DFT results

| Crystal | Symmetry | Theory | Volume per atom [A^3/atom] | measured |
|---|---|---|---|---|
| Si3Ge3N8 | R-3m | PET-OMAD-S (machine-learned potential) | 9.1 | - |
| Al4Sb3As | P-43m | PBE | 28.5 | - |
| Na2CdPb | F-43m | PBE | 26.6 | volume 25.22 Å³/atom (diffraction) |
| Ag3HgLi12 | Pm-3m | SevenNet-l3i5 (machine-learned potential) | 17.2 | - |
| ZrNBr | Pmmn | MACE-MPA-0+D3(BJ) (machine-learned potential) | 21.1 | volume 21.37 Å³/atom (diffraction) |
| Si3Ge5 | Cm | MACE-MPA-0 (machine-learned potential) | 23.1 | - |
| Ag-Li-Cd compound Ag3LiCd2 | P-3m1 | LDA | 16.6 | - |
| GaAlNAs | P3m1 | PBEsol | 16.5 | - |
| niobium arsenide (NbAs2) | C2/m | SevenNet-l3i5 (machine-learned potential) | 18.5 | volume 18.01 Å³/atom (295 K, diffraction) |
| lonsdaleite (C) | - | Tersoff (force field) | 5.7 | volume 5.56 Å³/atom (diffraction) |
| TiWGe | P-62m | PBEsol | 15.4 | - |
| chromium boride (Cr3B4) | Immm | PBEsol | 7.8 | volume 8.20 Å³/atom (diffraction) |
| cadmium zinc oxide (CdZn3O4) | Amm2 | MACE-MPA-0+D3(BJ) (machine-learned potential) | 13.8 | - |
| alpha-Li3Sb | - | MACE-MPA-0+D3(BJ) (machine-learned potential) | 18.2 | volume 19.88 Å³/atom (diffraction) |
| Nb-Al-Sn compound Nb6AlSn | Pm-3 | PET-OMat-S (machine-learned potential) | 18.3 | - |
| Co-Ag compound CoAg | P-6m2 | PET-OMat-S (machine-learned potential) | 14.5 | - |
| zinc-blende CdSe | F-43m | PBE | 29.8 | CdSe (P63mc): volume 28.05 Å³/atom (diffraction) |
| gamma-TiAl | P4/mmm | MACE-MPA-0 (machine-learned potential) | 16.1 | - |
| ilmenite-type LiNbO3 | R-3 | LDA | 10.6 | volume 11.26 Å³/atom (diffraction) |
| Al-Ga compound AlGa3 | Pm-3m | r2SCAN | 17.1 | - |
| Mo3S4Se2 | Cm | LDA | 17.9 | - |
| 2H-AlN | - | r2SCAN | 10.4 | volume 10.43 Å³/atom (diffraction) |
| zirconium bromide (ZrBr) | R-3m | PBE+D3(BJ) | 24.6 | volume 24.86 Å³/atom (diffraction) |
| scandium aluminum gallium nitride (Sc3AlGaN5) | Imm2 | PBE | 10.6 | - |